Calculated properties

Within DFT-PBE, Sr2TiNbO6 in P4/mmm, tetragonal is found to have a volume of 12.8 Å3/atom.

W3MoTe7Se in Pm, monoclinic was studied in PBE+D3(BJ), where its volume equals 24.1 Å3/atom.

PbSiGe2 in P-4m2, tetragonal was studied in DFT-PBE, where its volume equals 27.0 Å3/atom.

Experimentally, LaHg2 (P6/mmm) has a volume of 25.83 Å³/atom (diffraction). Within PET-MAD-S 1.6 (machine-learned potential), LaHg2 in P6/mmm, hexagonal is found to have a volume of 26.5 Å3/atom.

Within DFT-PBEsol, Pb2FeTaO6 in P4/mmm, tetragonal (remark: not the ground state) is found to have a volume of 12.5 Å3/atom.

Mg2TiSiO6 in Cm, monoclinic was studied in WC, where its volume equals 9.9 Å3/atom.

Cd2TiSnO6 in R3 was studied in MACE-MPA-0 (machine-learned potential), where its volume equals 12.9 Å3/atom.

Within DFT-PBEsol, PdAuSn8 in C222, orthorhombic is found to have a volume of 24.2 Å3/atom.

Within PET-MAD-S 1.6+D3(BJ) (machine-learned potential), perovskite LaLuO3 is found to have a volume of 14.3 Å3/atom.

PbGeO2 in Pc, monoclinic was studied in rev-vdW-DF2, where its volume equals 17.8 Å3/atom.

Within PBE+D3(BJ), Bi3SbSeTe5 in Cm, monoclinic is found to have a volume of 32.4 Å3/atom.

Experiment gives SrRuO3 (Pnma) a volume of 12.08 Å³/atom (diffraction). Within MACE-MPA-0 (machine-learned potential), orthorhombic perovskite SrRuO3 is found to have a volume of 12.5 Å3/atom.

Within DFT-PBEsol, TiTaGeSi3 in C2, monoclinic is found to have a volume of 14.4 Å3/atom.

Experiment gives Rb2PtC2 (P-3m1) a volume of 26.08 Å³/atom (diffraction). Within DFT-PBEsol, Rb2PtC2 in P-3m1, trigonal is found to have a volume of 25.7 Å3/atom.

Experiment gives Au (Fm-3m) a volume of 16.96 Å³/atom (diffraction). Au in Fm-3m, cubic was studied in DFT-PBEsol, where its volume equals 17.3 Å3/atom.

GeNiSi in F-43m, cubic was studied in PET-OMat-S (machine-learned potential), where its volume equals 14.5 Å3/atom.

TiPdSi2 in P21/m, monoclinic was studied in DFT-PBE, where its volume equals 15.2 Å3/atom.

Within DFT (LDA), NaAgGa2Br8 in Amm2, orthorhombic (remark: doubtful: the cell isn't fully relaxed) is found to have a volume of 30.9 Å3/atom.

La2YScO6 in Cm, monoclinic was studied in DFT (r2SCAN), where its volume equals 14.6 Å3/atom.

Rb2N2O3Se3 in Pm was studied in DFT-PBEsol, where its volume equals 25.5 Å3/atom.

Within rev-vdW-DF2, Sn2Ge2SSe3 in Pm is found to have a volume of 24.9 Å3/atom.

InGaAlN3 in Cm, monoclinic was studied in DFT-PBEsol, where its volume equals 12.4 Å3/atom.

Measurements on K2Se3 (Cmc21) find a volume of 30.89 Å³/atom (diffraction). K2Se3 in Cmc21 was studied in DFT (LDA), where its volume equals 27.1 Å3/atom.

In the lab, InN (P63mc) shows a volume of 15.39 Å³/atom (diffraction). InN in F-43m was studied in DFT (r2SCAN), where its volume equals 15.7 Å3/atom.